Calculated properties

| Crystal | Space group | System | measured | Functional | Remark | Result |
|---|---|---|---|---|---|---|
| ordered MgS0.5Te0.5 | P3m1, No. 156 | (0001)-plane biaxial strain: +1.5% | - | r²SCAN | - | lowest optical-branch frequency at the BZ center (negative for an imaginary mode) 69.17 1/cm |
| CuPS3 | P4_2/mnm, No. 136 | external pressure of 4 GPa | - | PBEsol | without LO-TO splitting | top zone-centre optical mode 575 1/cm |
| NaSrBa2 | F-43m, No. 216 | - | - | LAK | - | calculated band-gap energy 0.00 eV |
| CaRbCsBrI3 | Imm2, No. 44 | - | - | MS2 | doubtful: it includes the strain energy of another functional's geometry | formation energy -1.87 eV atom⁻¹ |
| CdAg2SiTe4 | I-42m, No. 121 | at the lattice parameters of Ag2CdGeTe4 | - | PBEsol+D3(BJ) | - | calculated lowest direct band-gap energy E_dir 0.256 eV |
| WSTe | R3m, No. 160 | external pressure of 0.5 GPa | - | PET-MAD-S 1.6+D3(BJ) (machine-learned potential) | - | V/N 20.9 Å3/atom |
| ZnCa3N2O | P4/mmm, No. 123 | - | - | TM | - | directional harmonic mean hole mass ⟨1/mh*⟩⁻¹ 0.684 m_0 |
| MgAu2SiSe2Te2 | C2, No. 5 | - | - | PBEsol | - | calculated band-gap energy 1.34 eV |
| ordered Ge0.25Si0.75 | P-4m2, No. 115 | (001)-plane biaxial strain: -1.5% | - | Tersoff (force field) | - | strain energy per atom 4.332 meV/atom; ⟨σ∥⟩ (tension positive) -2.259 GPa |
| Zn4BaSi3 | P4/mmm, No. 123 | - | - | r2SCAN+SOC | - | formation energy -0.19 eV atom⁻¹ |
| cubic perovskite caesium magnesium chloride | - | external pressure of 2 GPa | CsMgCl3 (P63/mmc) at ambient pressure: band gap = 8.5 eV | r²SCAN | - | calculated band-gap energy 5.21 eV |
| La4Se3SCl4 | Pm, No. 6 | - | - | HISS+SOC | - | calculated band-gap energy 2.44 eV |
| hexagonal digallium trisulfide | - | (0001)-plane biaxial strain: -2% | unstrained Ga2S3 (Cc): volume = 21.34 Å³/atom (294 K, diffraction) | MACE-MPA-0 (machine-learned potential) | - | V/N 22.3 Å3/atom |
| ordered TiGe0.25Si1.75 | P4mm, No. 99 | - | - | MS-PBEl | - | calculated band-gap energy 0.00 eV |
| Ti6Ga2C | P4/mmm | +2% uniaxial strain along [001] | - | HSE06 | - | density of states N(E) averaged over approximately EF ± 0.2 eV 0.638 states/eV per atom; strain energy per atom 2.984 meV/atom; stress along the uniaxial loading direction (positive for tension) 3.236 GPa |
| CdSrCs2Cl6 | Fm-3m, No. 225 | - | - | PET-OMAD-S (machine-learned potential) | - | polycrystalline longitudinal elastic wave velocity vl 3.480 km/s; transverse acoustic velocity vT in polycrystalline form 1.813 km/s; Debye temperature from elastic constants 191.3 K |
| InGaAsSb | P3m1, No. 156 | - | - | r²SCAN | without LO-TO splitting | top zone-centre optical mode 254 1/cm |
| Ba2PoTe | P4/mmm, No. 123 | - | - | LDA (VWN) | doubtful: it includes the strain energy of another functional's geometry | mixing energy relative to BaPo and BaTe in the Fm-3m structure 3.933 meV/atom |
| ZnSrBaN2 | I4mm, No. 107 | - | - | r²SCAN | - | isotropic average of the lattice thermal conductivity tensor at 300 K 2.537 W/m-K; basal-plane (⊥ c) lattice thermal conductivity at T = 300 K 2.452 W/m-K; κL along the c axis at 300 K 2.705 W/m-K; mean phonon thermal conductivity κph at 300 K, excluding phonon-isotope scattering 2.556 W/m-K |
| LaNiGa | P4/nmm | - | - | optB88-vdW | - | calculated band-gap energy 0.00 eV |
| Sc4GaN5 | Immm | - | - | PBEsol | without LO-TO splitting | top zone-centre optical mode 658 1/cm |
| PtBaGe3 | I4mm, No. 107 | - | volume = 21.31 Å³/atom (293 K, diffraction) | MACE-MPA-0 (machine-learned potential) | - | V/N 22.2 Å3/atom |
| Ni2MoZrGe4 | P4mm, No. 99 | - | - | HSE06 | - | calculated band-gap energy 0.00 eV |
| Ga2InNaS4 | I4/m, No. 87 | - | - | PET-OMat-S (machine-learned potential) | - | GH 9.70 GPa; VRH Young's modulus 26.10 GPa; frequency of the highest optical mode at Γ in the computed cell 362.1 1/cm; polycrystalline Poisson's ratio ν (Hill average) 0.345 |
| RbKZnSn | P21/m | +1.2% biaxial strain in the (001) plane | - | MGGAC | - | calculated lowest direct band-gap energy E_dir 0.875 eV |
| Rb2TeCl6 | I4/m | - | Rb2TeCl6 (Fm-3m): volume = 29.66 Å³/atom (diffraction) | LDA | - | V/N 27.1 Å3/atom |
| FeLiF4 | Cmmm, No. 65 | uniaxial strain ∥ [100]: -0.8% | - | r2SCAN+rVV10 | - | V/N 10.5 Å3/atom |
| ZnCuSb | Cmcm, No. 63 | at the lattice parameters of CuZnBi | - | HSE06 | - | calculated band-gap energy 0.00 eV |
| rhombohedral elemental bismuth | - | (11-20)-plane biaxial strain: +1.6% | unstrained Bi (R-3m): smallest direct gap = 0.01 eV (0 K, L-point gap of a semimetal, indirect band overlap) | HSE06 | - | calculated band-gap energy 0.00 eV |
| InZrHf | P6_3/mmc, No. 194 | - | - | PBEsol | - | elastic stiffness coefficient c33 205.9 GPa; elastic stiffness coefficient c44 49.71 GPa; frequency of the highest optical mode at Γ in the computed cell 172.1 1/cm; mixing energy relative to Zr2In and Hf2In in the P63/mmc structure 2.983 meV/atom; polycrystalline Poisson's ratio ν (Hill average) 0.299; polycrystalline longitudinal elastic wave velocity vl 4.264 km/s |
| Ru2YGeSi | I4mm, No. 107 | (001)-plane biaxial strain: +1% | - | rMS-RPBEl | - | strain energy per atom 3.137 meV/atom; ⟨σ∥⟩ (tension positive) 2.977 GPa |
| AlPt5P | P4/mmm, No. 123 | - | - | HSE06 | doubtful: it includes the strain energy of another functional's geometry | formation energy -0.80 eV atom⁻¹ |